Simulation summary

We ran MACE-MPA-0 (machine-learned potential) on Mg$_{4}$SeTe$_{3}$ [P-4m2] and found that its lowest optical phonon at the zone centre (negative if imaginary) is 43.75 cm⁻¹.
When Mg$_{7}$La [P4/mmm] (under biaxial strain of +2% in the (001) plane) is calculated with PBEsol, the lattice constant a is 5.069 Å, the lattice constant c is 7.790 Å, the density is 2.564 g/cm³, the mean distance to the nearest neighbour is 3.152 Å, the shortest distance from La to its first shell of neighbours is 3.291 Å and the longest distance from La to its first shell of neighbours is 3.584 Å.
We ran GFN1-xTB (tight binding) on a sheet of ZrS2 and found that its mean in-plane Young's modulus of the sheet is 46.36 N/m.
When ScPb$_{2}$TaO$_{6}$ [Amm2] (under biaxial strain of +4.5% in the (100) plane) is calculated with HSEsol, the theoretical band gap is 3.72 eV.
When NbNO [I41md] (-1% uniaxial strain along [110]) is calculated with HSE06@PBE, the theoretical band gap is 2.47 eV. In experiments on NbNO (P21/c), the band gap is 2.1 eV (film).
When RbLiTe$_{2}$ [P6$_{3}$/mmc] is calculated with MACE-MPA-0 (machine-learned potential), the volume is 39.3 Å³ per atom.
When Mg$_{2}$HgIn$_{2}$Pb [Pm] is calculated with PBEsol, the volume is 24.0 Å³ per atom.
We ran GFN1-xTB (tight binding) on Ge$_{3}$C$_{2}$ [Cm] (under biaxial strain of -0.75% in the (001) plane) (remark: doubtful: it relaxed to a cell whose proportions differ from the given one's by over 8%) and found that its volume is 14.5 Å³ per atom.